Compound & Symmetry & System & Method & Remark & Result & lab value \\
\hline
alpha-vanadium pentoxide & - & vanadium-site manganese, with 12.5% manganese & r2SCAN+rVV10 & doubtful & calculated width of the largest electronic gap close to E_F 0.791 eV & undoped V2O5 (orthorhombic, Pmmn): band gap 2.24 eV (semiconducting state, below transition temperature) \\
HfZr3S4Se4 & P1 & neutral Zr vacancy (site 3 of 3), 24-atom cell & HSE06+D3(BJ) & - & calculated width of the largest electronic gap close to E_F 1.434 eV; calculated energy gap between occupied and unoccupied states 1.434 eV & - \\
cadmium zinc oxide (Cd3Zn4O7) & Cm & neutral cadmium vacancy (site 1 of 3), periodic cell with 28 atoms & PBEsol0 & doubtful & calculated width of the largest electronic gap close to E_F 1.225 eV & - \\
KNa2PO3S & Cm & neutral potassium vacancy, periodic cell with 32 atoms & r2SCAN+rVV10 & - & calculated width of the largest electronic gap close to E_F 4.649 eV; calculated energy gap between occupied and unoccupied states 0.000 eV & - \\
Ge7Si9 & Cm & As substituting for Si (site 9 of 9), 1 in 27 & DFT-HSE06 & - & calculated width of the largest electronic gap close to E_F 0.922 eV; calculated energy gap between occupied and unoccupied states 0.000 eV & - \\
Cu2MnSiS4 & Pmn21 & Te substituting for S (site 2 of 3), 1 in 16 & DFT-HSE06 & - & calculated width of the largest electronic gap close to E_F 2.288 eV; calculated energy gap between occupied and unoccupied states 2.288 eV; net magnetic moment of the simulation cell (spin only) 20 μB; maximum spin magnetic moment on a single atom 4.483 μB & - \\
stannite Cu2CdSiTe4 & - & copper-site silver, 1/8 substitution & HSEsol & - & calculated width of the largest electronic gap close to E_F 1.184 eV; calculated energy gap between occupied and unoccupied states 1.184 eV & - \\
InAl7P4As4 & Pm & neutral arsenic on the aluminum site (site 7 of 7), periodic cell with 32 atoms & DFT-HSE06 & - & calculated width of the largest electronic gap close to E_F 0.516 eV; calculated energy gap between occupied and unoccupied states 0.516 eV & - \\
magnesium nickel iridium oxide (MgNi2IrO6) & R3 & - & DFT-HSE06 & doubtful & calculated width of the largest electronic gap close to E_F 0.532 eV; calculated energy gap between occupied and unoccupied states 0.532 eV; maximum spin magnetic moment on a single atom 1.585 μB & - \\
Sr2AlBiO6 & P21/c & neutral Bi vacancy, 40-atom cell & PBEsol+D3 & doubtful & calculated width of the largest electronic gap close to E_F 0.750 eV & - \\
Rb5CoTeO2 & P4/mmm & neutral rubidium vacancy (10-fold site), periodic cell with 36 atoms & DFT-HSE06 & doubtful: the cell's symmetry or starting geometry may have kept it from a lower structure & calculated width of the largest electronic gap close to E_F 0.760 eV; maximum spin magnetic moment on a single atom 2.229 μB & - \\
potassium strontium tin bromide (K2SrSnBr6) & R3 & neutral bromine vacancy (site 2 of 2), periodic cell with 30 atoms & DD-PBE0 & doubtful & calculated width of the largest electronic gap close to E_F 2.731 eV & - \\
sodium lead manganese bromide (Na2PbMnBr6) & R3 & neutral sodium vacancy (site 1 of 2), periodic cell with 30 atoms & DFT-r2SCAN & - & calculated width of the largest electronic gap close to E_F 2.424 eV; calculated energy gap between occupied and unoccupied states 0.000 eV & - \\
BaZnTe2O7 & Ama2 & tellurium-site antimony (6-fold site), 1/8 substitution & HISS & - & calculated width of the largest electronic gap close to E_F 2.902 eV; calculated energy gap between occupied and unoccupied states 2.082 eV; net magnetic moment of the simulation cell (spin only) 1 μB; maximum spin magnetic moment on a single atom 0.456 μB & - \\
KMnCl3 & I4/mcm & - & DFT-PBEsol & - & calculated width of the largest electronic gap close to E_F 2.272 eV; calculated energy gap between occupied and unoccupied states 2.272 eV & - \\
K2ScSbTe4 & P2/m & - & DFT-r2SCAN & - & calculated width of the largest electronic gap close to E_F 1.409 eV; calculated energy gap between occupied and unoccupied states 1.409 eV & - \\
cubic double perovskite strontium aluminum niobate & - & aluminum-site chromium, 1/4 substitution & DD-r2SCANH & - & calculated width of the largest electronic gap close to E_F 5.033 eV; calculated energy gap between occupied and unoccupied states 5.033 eV; net magnetic moment of the simulation cell (spin only) 3 μB; maximum spin magnetic moment on a single atom 2.540 μB & - \\
RuSeTe & P2_13 & - & DD-RSH-CAM & - & calculated width of the largest electronic gap close to E_F 1.117 eV; calculated energy gap between occupied and unoccupied states 1.117 eV & - \\
yttrium cadmium bismuth oxide (YCd2BiO6) & R3 & - & DFT-HSE06 & doubtful & calculated width of the largest electronic gap close to E_F 2.580 eV & - \\
Cs2TaOCl5 & I4mm & neutral cesium vacancy, periodic cell with 36 atoms & DFT-HSE06 & - & calculated width of the largest electronic gap close to E_F 3.857 eV; net magnetic moment of the simulation cell (spin only) 1 μB; maximum spin magnetic moment on a single atom 0.197 μB & - \\
FrLiMgTe2 & I-4m2 & Cs substituting for Fr, 1 in 5 & DFT-HSE06 & - & calculated width of the largest electronic gap close to E_F 3.125 eV; calculated energy gap between occupied and unoccupied states 3.125 eV & - \\
ScGeSbTe4 & Cm & neutral copper interstitial, periodic cell with 42 atoms & optB86b-vdW & - & calculated width of the largest electronic gap close to E_F 0.212 eV; calculated energy gap between occupied and unoccupied states 0.000 eV & - \\
Sr2SiS4 & Ama2 & neutral Li interstitial, 28-atom cell & DSH & - & calculated width of the largest electronic gap close to E_F 3.529 eV; calculated energy gap between occupied and unoccupied states 1.325 eV; net magnetic moment of the simulation cell (spin only) 1 μB; maximum spin magnetic moment on a single atom 0.064 μB & Sr2SiS4 (P21/m): optical gap 4.35 eV (roughly, the onset of absorption, at an unstated temperature, by diffuse reflectance, on a powder) \\
LaAgSeTe & P2_1/c & - & B3PW91 & - & calculated width of the largest electronic gap close to E_F 1.659 eV; calculated energy gap between occupied and unoccupied states 1.659 eV & - \\